Calculated properties

Crystal  Symmetry  System  experimental value  Theory  Remark  Result
KNa2AuSe2  Pnnm, No. 58  -  -  SevenNet-l3i5 (machine-learned potential)  without LO-TO splitting  highest phonon wavenumber at q = 0 (without LO–TO splitting) 239 cm^-1
Kr  P63/mmc  -  Kr (Fm-3m): band gap 11.59 eV  ωB97X  -  theoretical electronic band gap 12.92 eV
Hf2Al  P6_3/mmc, No. 194  -  -  TPSS  -  average DOS within approximately ±0.2 eV of the Fermi level 0.826 states/eV per atom
Rb2AcBiS4  P2/m, No. 10  under 4 GPa  -  r²SCAN  without LO-TO splitting  highest phonon wavenumber at q = 0 (without LO–TO splitting) 276 cm^-1
chalcostibite copper antimony disulphide  -  -0.5% strain applied along the [001] axis  CuSbS2 (Pnma): band gap 1.5 eV (direct, p-type)  LDA  -  theoretical electronic band gap 0.68 eV
MgCdSe2  R3m, No. 160  -2.4% strain applied along the [0001] axis  -  GGA-PBEsol  -  theoretical electronic band gap 1.26 eV
ScNbO4  C2/m  +0.8% biaxial strain in the (001) plane  -  r²SCAN  without LO-TO splitting  highest phonon wavenumber at q = 0 (without LO–TO splitting) 862 cm^-1
MgZn3Se3Te  Amm2  -  -  r²SCAN  -  directionally averaged hole effective mass (harmonic mean) 0.293 m0
bismuth iron oxide  R-3c, No. 167  -  BiFeO3 (R3c): volume 12.47 Å³/atom (295 K, diffraction)  r²SCAN  -  cell volume per atom 12.0 Å^3/atom
PbSiO4  C222_1, No. 20  -  -  r²SCAN  -  density 5.556 g/cm^3; average nearest-neighbor distance ⟨dNN⟩ 1.706 Å; length of lattice vector c 7.850 Å; mean distance between the lead site and the 4 closest atoms 2.068 Å
Au3PS4  I-42m, No. 121  -  -  MS0  -  average DOS within approximately ±0.2 eV of the Fermi level 0.044 states/eV per atom
TaGe  I4_1/amd, No. 141  -  -  HSE06  -  average DOS within approximately ±0.2 eV of the Fermi level 0.570 states/eV per atom; avg. Fermi velocity vF 5.706 10⁵ m/s
TlNaCdSnS4  I-4, No. 82  -  -  SCAN  -  formation enthalpy -0.73 eV atom⁻¹
Pd3ZnO6  Cmmm  -  -  r²SCAN  -  formation enthalpy -0.77 eV atom⁻¹
Ta2VCu  P42/mmc  -  -  HSE06  doubtful  formation enthalpy 0.13 eV atom⁻¹
MgGa2S2Te2  C2, No. 5  -  -  GGA-PBEsol  -  cell volume per atom 26.5 Å^3/atom
PdSn2  Fm-3m, No. 225  -  -  LDA  -  softest optical mode frequency at q = 0 (negative if unstable) 133.4 cm^-1
MgIn2Se4  Fd-3m  -  -  LDA  -  cell volume per atom 25.6 Å^3/atom
InAl4As4Sb  I-4m2, No. 119  -  -  MS-PBEl  -  directionally averaged hole effective mass (harmonic mean) 0.214 m0
LiYI4  C2/m  -  -  rVV10  -  theoretical direct band gap 1.969 eV
CdAl2  Fm-3m, No. 225  -  -  r²SCAN  -  average DOS within approximately ±0.2 eV of the Fermi level 0.291 states/eV per atom; avg. Fermi velocity vF 11.20 10⁵ m/s
Zn2SnSe4  I-4, No. 82  -  -  HSE06  -  cell volume per atom 26.0 Å^3/atom
SrCoF6  R-3m, No. 166  -  -  HSE06  doubtful: a missing or small moment may come from starting with too little spin, or none  maximum local spin moment 0.982 μ_B
WAl2  Cmcm, No. 63  -  -  HSE06  without LO-TO splitting  highest phonon wavenumber at q = 0 (without LO–TO splitting) 434 cm^-1
karelianite (divanadium trioxide)  -  -  -  HSE12s  -  net magnetization 0.80 μB/atom
NiRhPt4Al6  I4/mmm, No. 139  -  -  PET-OMat-S (machine-learned potential)  -  bulk modulus B0 140 GPa
Pb3Sb2S4Te2  R-3m, No. 166  -  -  rVV10  doubtful: the gap is so narrow that the bands may be inverted  CBM effective mass 0.09 m0
ScTaAu8  P4/m, No. 83  -  -  r²SCAN  doubtful  E_mix (ref. TaAu4 and ScAu4, both I4/m) -24.16 meV/atom
Hf4Se7S  Cm, No. 8  -  -  LDA  -  theoretical direct band gap 0.453 eV
HfTiCSb  P-6m2  -  -  r²SCAN  -  formation enthalpy -0.81 eV atom⁻¹
CdZn3Se2Te2  R3m, No. 160  uniaxial ε_[11-20] = +2.25%, ε⊥ = 0  -  WC  -  strain energy 3.159 meV/atom; uniaxial tensile stress (negative in compression) 1.656 GPa
Mo2PdSi3  Amm2, No. 38  keeping the Mo2GeSi3 lattice  -  HSE06  -  average DOS within approximately ±0.2 eV of the Fermi level 0.490 states/eV per atom